formula & space group & case & expt. & method & remark & result \\
\hline
BaSnS$_2$ & P2$_1$/c, monoclinic & geometry: r2SCAN-rVV10 & band gap 2.4 eV (monoclinic) & G0W0@HSE06 & - & computed minimum direct band gap 3.07 eV \\
NaBa$_2$Cu$_3$S$_5$ & C2/m, monoclinic & - & - & r2SCAN0 & - & lattice parameter a 16.565 Å; lattice parameter b 5.536 Å; length of lattice vector c 10.388 Å; interaxial angle β 98.49 deg \\
full-Heusler Pd$_2$TiSn & - & - & - & DFT-LDA & - & E$_f$ -0.64 eV atom⁻¹ \\
CsLaP$_4$O$_{12}$ & P2$_1$, monoclinic & - & - & optB86b-vdW & - & lattice parameter a 7.242 Å; lattice parameter b 9.318 Å; length of lattice vector c 8.838 Å; interaxial angle β 99.39 deg \\
dilead trioxide & P2$_1$/c, monoclinic & - & - & DFT (PBE) & - & lattice parameter a 7.703 Å; lattice parameter b 5.768 Å; length of lattice vector c 7.975 Å; interaxial angle β 112.69 deg \\
rock-salt CsF & Fm-3m & - & C44 7.03 GPa (NaCl structure) & LAK & - & second-order elastic constant C$_{33}$ 61.3 GPa; second-order elastic constant C$_{44}$ 6.9 GPa; second-order elastic constant C$_{66}$ 6.9 GPa \\
C16 Zr2Ni & I4/mcm & - & - & r2SCAN0 & - & magnetic moment 0.03 Bohr magnetons per atom \\
Cr5Si3 & I4/mcm & - & formation enthalpy -64 kcal/mol, or -0.347 eV/atom (298 K) & vdW-DF-cx & - & E$_f$ -0.32 eV atom⁻¹ \\
corundum-type dititanium trioxide & R$\bar{3}$c, rhombohedral & - & - & BLYP & - & second-order elastic constant C$_{33}$ 290 GPa; second-order elastic constant C$_{44}$ 89.7 GPa; second-order elastic constant C$_{66}$ 88.3 GPa \\
TiAu2 & I4/mmm & - & - & r2SCAN+D4 & - & m$_{spin}$(Ti) 0.63 μ_B \\
chalcopyrite copper gallium ditelluride & - & - & - & rVV10 & - & average volume per atom 28.8 Å^3/atom \\
fluorite-type SrCl2 & Fm-3m & - & shear modulus 16.1 GPa (fluorite), Poisson's ratio 0.292, C11 70.2 GPa (195 K, ultrasonic pulse echo), C12 16.4 GPa & r2SCAN+rVV10 & - & G$_{iso}$ 15.7 GPa; polycrystalline Young's modulus E 41.7 GPa; Poisson's ratio of a randomly oriented polycrystal 0.326; second-order elastic constant C$_{11}$ 77.4 GPa; second-order elastic constant C$_{12}$ 21.1 GPa; second-order elastic constant C$_{13}$ 21.1 GPa \\
α-copper indium selenide & - & - & band gap 1.05 eV (chalcopyrite, direct) & BEEF-vdW & - & computed E$_g$ 0.00 eV \\
211 MAX phase Ti$_2$AlC & - & - & - & PET-MAD, harmonic, on a structure that the potential relaxed and DFT didn't & without LO-TO splitting & highest phonon wavenumber at q = 0 (without LO–TO splitting) 629 cm-1 \\
Cs$_2$ZnGe$_3$Te$_8$ & P2$_1$2$_1$2$_1$, orthorhombic & - & - & B3LYP & it relaxed far from the starting structure & E$_f$ -0.53 eV atom⁻¹ \\
rock-salt AgF & Fm-3m & - & a = 4.92 Å (rocksalt, 298 K) & r2SCAN0 & - & lattice parameter a 4.921 Å \\